First-principles data

K2GeWF12 in Cmmm, using the K2SnWF12 cell parameters by PBE → theoretical Eg^dir 1.417 eV
TlGaS2 (thallium gallium disulfide) in P-6m2 by PBEsol+D3 (remark: doubtful: it includes the strain energy of another functional's geometry) → formation energy from the elements -0.44 eV/atom
Co3TlN in Pm-3m, no spin by vdW-DF → volume per atom 12.2 A^3/atom
Pb3SnTi2O9 in P4/mmm by PBEsol → formation energy from the elements -2.08 eV/atom
KLaSn2O6 in Fm-3m by HSE06@PBE → theoretical Eg^dir 2.812 eV
WTi3O8 in Cmmm by PBE → a-axis lattice constant 6.597 Å, lattice parameter b 6.719 Å, lattice constant c 5.911 Å, density 5.773 g cm⁻³, average nearest-neighbor distance 1.961 Å
CuGaO2 (copper gallium oxide) in P4mm by LDA → volume per atom 11.6 A^3/atom; vs observed: CuGaO2 (R-3m): volume 11.32 Å³/atom (diffraction)
Sr2BiTaO6 in Pmm2 by r2SCAN → electron band mass 2.40 m₀
CaCd2ZnO4 in Pm, +1.2% shear strain between [010] and [001] by LDA → strain energy per atom 0.114 meV/atom, shearing stress 0.191 GPa
fcc aluminum by rev-vdW-DF2 → K0 73 GPa; vs observed: bulk modulus 75.5 GPa (293 K)
sellaite (magnesium fluoride), (001) plane strained biaxially by -2.4% by RPBE → theoretical Eg^dir 7.579 eV; vs observed: unstrained MgF2 (P42/mnm): band gap 12.4 eV (reflectance)
In2PAs in R3m by PET-OMat-S (machine-learned potential) → relative energy vs. the Cm polymorph 2.99 meV/atom
BP (boron phosphide), two-dimensional crystal by PBEsol+D3(BJ) → min. optical phonon freq. at Γ (imag. as negative) 298.4 cm^-1
ordered InSe0.5S0.5 in P-6m2 by PBE+D3(BJ) → min. optical phonon freq. at Γ (imag. as negative) 21.75 cm^-1
Cd4S2TeSe in P1 by r2SCAN → volume per atom 28.5 A^3/atom
LiCuCl2 in R-3m, external pressure of 9 GPa by r2SCAN (remark: doubtful) → electron band mass 0.43 m₀
Fe3Co10Pt in P3m1 by PBEsol → formation energy from the elements 0.08 eV/atom
Na2CaCrF7 in Ima2 by r2SCAN → maximum site-projected spin moment 2.870 μ_B
NaAgN2O4 in Cm by HSE06@PBE → theoretical band gap 3.62 eV
MgZnO2 in Pmn21, at 10 GPa by PBEsol → maximum first-shell Zn–neighbour separation r_max 1.956 Å, (V − V0)/V0 -6.367 %
V4Zn5 in I4/mmm, (001) plane strained biaxially by +1.6% by PBEsol → DOS within ~0.2 eV of EF 0.645 states/eV per atom, strain energy per atom 1.847 meV/atom, mean in-plane stress (negative in compression) 2.039 GPa
ordered In0.75Al0.25P in P-43m, (001) plane strained biaxially by -1.2% by WC → electron band mass 0.11 m₀
SiO2 in Ima2 by r2SCAN → volume per atom 17.9 A^3/atom; vs observed: SiO2 (P3121): volume 12.58 Å³/atom (diffraction)
orthorhombic silicon disulfide by rev-vdW-DF2 → theoretical band gap 2.57 eV